Calculated properties

MACE-MPA-0 (machine-learned potential) predicts that Pb2SiGeO8 [Pm] has a shear modulus (Hill average) of 74.72 GPa, a Young's modulus (Hill average) of 192.9 GPa, a highest zone-centre vibration of the computed cell of 731.4 cm⁻¹, an energy of mixing from PbSiO4 and PbGeO4 in the Pmn21 structure of 1.175 meV/atom, a Poisson's ratio (Hill average) of 0.291 and a longitudinal speed of sound in a polycrystal of 5.760 km/s. MACE-MPA-0 (machine-learned potential) gives LaB2O4Br [P-1] a shear modulus (Hill average) of 33.38 GPa, a Young's modulus (Hill average) of 85.71 GPa, a highest zone-centre vibration of the computed cell of 1406 cm⁻¹, a Poisson's ratio (Hill average) of 0.284, a longitudinal speed of sound in a polycrystal of 5.042 km/s and a transverse speed of sound in a polycrystal of 2.770 km/s. PET-MAD-S 1.6 (machine-learned potential) predicts that B2 AlCo [Pm-3m] has a shear modulus (Hill average) of 143.5 GPa, a Young's modulus (Hill average) of 331.9 GPa, an elastic constant C11 of 321.3 GPa, an elastic constant C12 of 80.88 GPa, an elastic constant C44 of 161.5 GPa and a Poisson's ratio (Hill average) of 0.157. As measured, it has a Young's modulus of 294 GPa (B2). PET-OMat-S (machine-learned potential) predicts that ordered InSb0.5As0.5 [P-4m2] has a shear modulus (Hill average) of 21.11 GPa, a Young's modulus (Hill average) of 54.55 GPa, an energy of mixing from InAs and InSb in the F-43m structure of 16.23 meV/atom, a Poisson's ratio (Hill average) of 0.292, a longitudinal speed of sound in a polycrystal of 3.664 km/s and a transverse speed of sound in a polycrystal of 1.985 km/s. PET-OMAD-S (machine-learned potential) gives LiZnPTeSe3 [P1] a shear modulus (Hill average) of 10.77 GPa, a Young's modulus (Hill average) of 27.92 GPa, a highest zone-centre vibration of the computed cell of 414.4 cm⁻¹, an energy of mixing from LiZnPTe4 and LiZnPSe4 in the I-4 structure of 1.413 meV/atom, a Poisson's ratio (Hill average) of 0.296 and a longitudinal speed of sound in a polycrystal of 2.931 km/s. MACE-MPA-0 (machine-learned potential) gives Fe2RhCo [Cmcm] a shear modulus (Hill average) of 83.20 GPa and a Young's modulus (Hill average) of 220.2 GPa. SevenNet-l3i5 (machine-learned potential) gives LaYRh6B2 [P4/mmm] a shear modulus (Hill average) of 37.91 GPa, a Young's modulus (Hill average) of 106.0 GPa, an elastic constant C11 of 251.4 GPa, an elastic constant C12 of 131.7 GPa, an elastic constant C13 of 135.2 GPa and an elastic constant C33 of 254.1 GPa. Stillinger-Weber (force field) gives Zn2Cd4Se3Te3 [Cm] a shear modulus (Hill average) of 26.62 GPa, a Young's modulus (Hill average) of 68.81 GPa, a highest zone-centre vibration of the computed cell of 298.8 cm⁻¹ and an energy of mixing from Cd2SeTe and Zn2SeTe in the P3m1 structure of 5.138 meV/atom. PET-MAD-S 1.6 (machine-learned potential) gives In3Al3As5Sb [Cm] a shear modulus (Hill average) of 30.10 GPa, a Young's modulus (Hill average) of 77.13 GPa, a Poisson's ratio (Hill average) of 0.281 and a Vickers hardness (empirical estimate) of 4.545 GPa. PET-OMAD-S (machine-learned potential) gives TiNbAl6 [Cmmm] a shear modulus (Hill average) of 87.71 GPa, a Young's modulus (Hill average) of 207.0 GPa, a highest zone-centre vibration of the computed cell of 363.3 cm⁻¹, an energy of mixing from NbAl3 and TiAl3 in the I4/mmm structure of -0.274 meV/atom, a Poisson's ratio (Hill average) of 0.180 and a longitudinal speed of sound in a polycrystal of 7.481 km/s. MACE-MPA-0 (machine-learned potential) gives ordered Ga0.2Al0.8N [Imm2] a shear modulus (Hill average) of 113.0 GPa, a Young's modulus (Hill average) of 283.5 GPa, a Poisson's ratio (Hill average) of 0.254 and a Vickers hardness (empirical estimate) of 17.07 GPa. PET-OMat-S (machine-learned potential) predicts that Fe4Pt2NiPdB4 [Amm2] has a shear modulus (Hill average) of 57.07 GPa, a Young's modulus (Hill average) of 156.3 GPa and a highest zone-centre vibration of the computed cell of 569.2 cm⁻¹. SevenNet-l3i5 (machine-learned potential) predicts that Ag3HgLi12 [Pm-3m] has a shear modulus (Hill average) of 5.86 GPa, a Young's modulus (Hill average) of 16.04 GPa, a highest zone-centre vibration of the computed cell of 324.2 cm⁻¹, an energy of mixing from HgLi3 and AgLi3 in the Fm-3m structure of 5.212 meV/atom and a Poisson's ratio (Hill average) of 0.370. MACE-MPA-0 (machine-learned potential) gives GaAlInP2As [Cm] a shear modulus (Hill average) of 34.07 GPa, a Young's modulus (Hill average) of 88.50 GPa, a highest zone-centre vibration of the computed cell of 403.8 cm⁻¹, an energy of mixing from GaAl2P2As and GaIn2P2As in the Cm structure of 17.67 meV/atom, a Poisson's ratio (Hill average) of 0.299 and a Vickers hardness (empirical estimate) of 5.144 GPa. MACE-MPA-0 (machine-learned potential) predicts that Ti2PtPdSi2 [Pmn21] has a shear modulus (Hill average) of 83.44 GPa, a Young's modulus (Hill average) of 216.5 GPa, a Poisson's ratio (Hill average) of 0.297, a longitudinal speed of sound in a polycrystal of 5.869 km/s, a transverse speed of sound in a polycrystal of 3.152 km/s and an elastic Debye temperature of 425.4 K. rev-vdW-DF2 predicts that Ge4S2SeTe [Pm] has a shear modulus (Hill average) of 18.81 GPa, a Young's modulus (Hill average) of 46.29 GPa and a Poisson's ratio (Hill average) of 0.230. PET-MAD-S 1.6 (machine-learned potential) gives Cd2Hg2Mg3ZnSe8 [Cm] a shear modulus (Hill average) of 16.86 GPa, a Young's modulus (Hill average) of 45.33 GPa, a highest zone-centre vibration of the computed cell of 295.1 cm⁻¹ and an energy of mixing from CdHgZn2Se4 and CdHgMg2Se4 in the Pmm2 structure of 1.886 meV/atom. DFT (LDA) predicts that cubic spinel ZnIn2O4 has a shear modulus (Hill average) of 64.17 GPa, a Young's modulus (Hill average) of 170.4 GPa, an elastic constant C11 of 233.2 GPa, an elastic constant C12 of 130.7 GPa, an elastic constant C44 of 74.58 GPa and a Poisson's ratio (Hill average) of 0.328. SevenNet-0 (machine-learned potential) predicts that Na4CuPdF8 [P-1] has a shear modulus (Hill average) of 13.24 GPa, a Young's modulus (Hill average) of 35.39 GPa, a highest zone-centre vibration of the computed cell of 490.8 cm⁻¹, a Poisson's ratio (Hill average) of 0.337, a longitudinal speed of sound in a polycrystal of 3.824 km/s and a transverse speed of sound in a polycrystal of 1.896 km/s. DFT-PBE predicts that L12 LaSn3 has a shear modulus (Hill average) of 27.17 GPa, a Young's modulus (Hill average) of 69.85 GPa, an elastic constant C11 of 79.26 GPa, an elastic constant C12 of 41.64 GPa, an elastic constant C44 of 34.77 GPa and a Poisson's ratio (Hill average) of 0.285. Experiment gives it a Young's modulus of 64 GPa (nanoindentation), a C11 of 70.5 GPa (295 K, inelastic neutron scattering), a C12 of 42 GPa (295 K, inelastic neutron scattering) and a C44 of 33.5 GPa (295 K, inelastic neutron scattering). MACE-MPA-0 (machine-learned potential) predicts that NiPtGeSi [Pmn21] has a shear modulus (Hill average) of 54.03 GPa, a Young's modulus (Hill average) of 144.1 GPa, a Poisson's ratio (Hill average) of 0.334, a longitudinal speed of sound in a polycrystal of 4.638 km/s, a transverse speed of sound in a polycrystal of 2.317 km/s and an elastic Debye temperature of 316.5 K. GFN1-xTB (tight binding) gives ordered Bi4Te2.5Se0.5 [P2/m] a shear modulus (Hill average) of 30.71 GPa, a Young's modulus (Hill average) of 80.63 GPa, a highest zone-centre vibration of the computed cell of 180.4 cm⁻¹, an energy of mixing from Bi4Te3 and Bi4Se3 in the R-3m structure of 3.699 meV/atom, a Poisson's ratio (Hill average) of 0.313 and a longitudinal speed of sound in a polycrystal of 3.493 km/s. PET-MAD-S 1.6 (machine-learned potential) predicts that VGe2Sb [R3m] has a shear modulus (Hill average) of 22.90 GPa, a Young's modulus (Hill average) of 60.22 GPa, an elastic constant C11 of 92.91 GPa, an elastic constant C12 of 30.87 GPa, an elastic constant C13 of 39.13 GPa and an elastic constant C33 of 84.38 GPa. DFT-PBEsol predicts that CsI [Fm-3m] has a shear modulus (Hill average) of 4.48 GPa, a Young's modulus (Hill average) of 11.69 GPa, an elastic constant C11 of 25.00 GPa, an elastic constant C12 of 2.57 GPa, an elastic constant C44 of 2.15 GPa and a Poisson's ratio (Hill average) of 0.306. In the lab, CsI (Pm-3m) shows a Poisson's ratio of 0.265 (isotropic value compiled from measured elastic data). In the lab, CsI (cubic, Pm-3m) shows a shear modulus of 7.1 GPa (293 K, polycrystalline average calculated from single-crystal elastic data) and a Young's modulus of 18 GPa (polycrystal, 293 K). SevenNet-l3i5+D3(BJ) (machine-learned potential) gives zinc-blende GaN a shear modulus (Hill average) of 88.75 GPa, a Young's modulus (Hill average) of 228.4 GPa, an elastic constant C11 of 242.2 GPa, an elastic constant C12 of 146.7 GPa, an elastic constant C44 of 134.2 GPa and a Poisson's ratio (Hill average) of 0.287. Experimentally, GaN (F-43m) has a C11 of 285 GPa (4.7 K, picosecond acoustics). Experimentally, GaN (F-43m) has a Young's modulus of 293 GPa (film, Berkovich nanoindentation), a C12 of 149 GPa (film, 515 nm, 295 K, surface Brillouin scattering) and a C44 of 157.7 GPa (film, 515 nm, 295 K, surface Brillouin scattering). Experimentally, GaN (P63mc) has a shear modulus of 118 GPa and a Poisson's ratio of 0.255 (isotropic average of measured elastic constants). DFT (r2SCAN) gives antifluorite K2S a shear modulus (Hill average) of 9.75 GPa, a Young's modulus (Hill average) of 25.19 GPa, an elastic constant C11 of 34.95 GPa, an elastic constant C12 of 12.74 GPa, an elastic constant C44 of 8.94 GPa and a Poisson's ratio (Hill average) of 0.292. SevenNet-0 (machine-learned potential) predicts that WGeSi [Amm2] has a shear modulus (Hill average) of 51.49 GPa, a Young's modulus (Hill average) of 140.5 GPa and a Poisson's ratio (Hill average) of 0.364. MACE-MPA-0 (machine-learned potential) gives Nd2AlGaO6 [R-3] a shear modulus (Hill average) of 91.28 GPa, a Young's modulus (Hill average) of 234.4 GPa, a highest zone-centre vibration of the computed cell of 705.0 cm⁻¹, an energy of mixing from NdAlO3 and NdGaO3 in the R-3c structure of 3.070 meV/atom, a Poisson's ratio (Hill average) of 0.284 and a longitudinal speed of sound in a polycrystal of 6.553 km/s. SevenNet-0 (machine-learned potential) gives Y2O3 [R-3c] a shear modulus (Hill average) of 58.68 GPa, a Young's modulus (Hill average) of 154.2 GPa, an elastic constant C11 of 243.3 GPa, an elastic constant C12 of 127.1 GPa, an elastic constant C13 of 92.46 GPa and an elastic constant C33 of 166.8 GPa. Experiment gives Y2O3 (Ia-3) a shear modulus of 69.6 GPa (ceramic, 298 K, extrapolated to zero porosity) and a Young's modulus of 174 GPa (ceramic). PET-OMat-S+D3(BJ) (machine-learned potential) predicts that Sn3S4Se2 [Cm] has a shear modulus (Hill average) of 19.80 GPa, a Young's modulus (Hill average) of 50.11 GPa and a Poisson's ratio (Hill average) of 0.265. MACE-MPA-0 (machine-learned potential) predicts that InSn3 [I4/mmm] (remark: doubtful: it relaxed to a cell whose proportions differ from the given one's by over 8%) has a shear modulus (Hill average) of 6.53 GPa, a Young's modulus (Hill average) of 18.66 GPa, a highest zone-centre vibration of the computed cell of 95.78 cm⁻¹, an energy of mixing from In and Sn in the I4/mmm structure of -3.959 meV/atom and a Poisson's ratio (Hill average) of 0.428. MACE-MPA-0 (machine-learned potential) gives Mg2GeZnO4 [P2/m] a shear modulus (Hill average) of 47.14 GPa, a Young's modulus (Hill average) of 126.3 GPa, a highest zone-centre vibration of the computed cell of 501.9 cm⁻¹, a Poisson's ratio (Hill average) of 0.339, a longitudinal speed of sound in a polycrystal of 6.365 km/s and a transverse speed of sound in a polycrystal of 3.139 km/s.